Simulation summary

tetragonal Sc3Si2N3O4 in I-4m2, No. 119, at 5 GPa by PBEsol -> calculated energy band gap 1.4 eV
tetragonal InHF2 in P4/mmm, No. 123, +3% biaxial strain in the (001) plane by HSE06@PBE -> calculated energy band gap 2.1 eV
Ta2V3Si in P63/mmc, +4.5% biaxial strain in the (0001) plane by r2SCAN -> calculated energy band gap 0.0 eV
orthorhombic VNbO4 (vanadium niobium oxide) in Cmmm, No. 65, spins alternating (001) planes by r2SCAN -> calculated energy band gap 0.0 eV
hexagonal ZrW2MoS8 (zirconium tungsten molybdenum sulfide) in P-6m2, No. 187 by LDA -> calculated energy band gap 0.0 eV
zinc-blende CdSe by PBE0 -> calculated energy band gap 1.9 eV [observed: band gap = 1.7 eV (sphalerite, 300 K, direct)]
trigonal InGa2BP4 in P3m1, No. 156, P3m1 order with 10% unlike pairs by PBEsol -> calculated energy band gap 0.0 eV
monoclinic PbWSe4 (lead tungsten selenide) in P2/m, No. 10 by PBEsol -> calculated energy band gap 0.0 eV
MgO (magnesium oxide), +0.8% biaxial strain in the (001) plane by HSE06@PBE -> calculated energy band gap 6.4 eV [observed: unstrained MgO (rock-salt, Fm-3m): band gap = 7.8 eV (approximate)]
ordered GeS1.5Se0.5, two-dimensional crystal, on the lattice of Sn2S3Se by HSEsol -> calculated energy band gap 1.2 eV
hexagonal WVS4 (tungsten vanadium sulfide) in P-6m2, No. 187, +1% uniaxial strain along [1-100] by PBE+D3(BJ) -> calculated energy band gap 0.0 eV
W2MoSi6 in C222, -2.4% biaxial strain in the (010) plane by PBEsol -> calculated energy band gap 0.0 eV
Sc3AlIn2N6 in C2/m by PW91 -> calculated energy band gap 1.0 eV
ScGaGeSiO7 in P1 by LDA -> calculated energy band gap 3.9 eV
rhombohedral SiC in R-3m, No. 166, +1.6% uniaxial strain along [11-20] by WC -> calculated energy band gap 0.4 eV [observed: unstrained SiC (6-layer polytype, P63mc): band gap = 3.02 eV (optical)]
rhombohedral Al2Te3 (aluminum telluride) in R3, No. 146 by PBE -> calculated energy band gap 0.6 eV [observed: Al2Te3 (hexagonal, P63mc): band gap = 2.3 eV]